Calculated properties

r2SCAN+U gives Sc4V2O9 (space group No. 165) an energy of formation of -3.42 eV per atom.
r2SCAN+rVV10 gives Bi2WO6 (space group C2/m) an energy of formation of -1.88 eV per atom. Experiment gives Bi2WO6 (Pca21) a formation enthalpy of -1441 kJ/mol, or -1.659 eV/atom (oxide-melt solution calorimetry).
r2SCAN+rVV10 gives Cu2CdSnTe3S (space group No. 8) an energy of formation of -0.29 eV per atom.
HSE06+D3 predicts that Cu2ZnSiSe2S2 (space group No. 5) has an energy of formation of -0.60 eV per atom.
HSE gives corundum-type Tl2O3 an energy of formation of -0.56 eV per atom. In experiments on Tl2O3 (Ia-3), the formation enthalpy is -93.3 kcal/mol (298 K).
r²SCAN gives GaAl2P3 (space group No. 9) an energy of formation of -0.67 eV per atom.
r²SCAN predicts that YAl3Ge3 (space group No. 194) has an energy of formation of -0.32 eV per atom.
r²SCAN predicts that KV3O7 (space group C2/m) has an energy of formation of -2.62 eV per atom.
PBE0 predicts that BaY2Si3O10 (space group No. 11) has an energy of formation of -3.32 eV per atom.
r²SCAN gives Cs2IrOCl5 (space group No. 107) an energy of formation of -1.44 eV per atom.
r²SCAN gives BiMg2O4 (space group No. 12) an energy of formation of -2.04 eV per atom.
GGA-PBEsol gives PdAsSe (space group No. 198) an energy of formation of -0.39 eV per atom.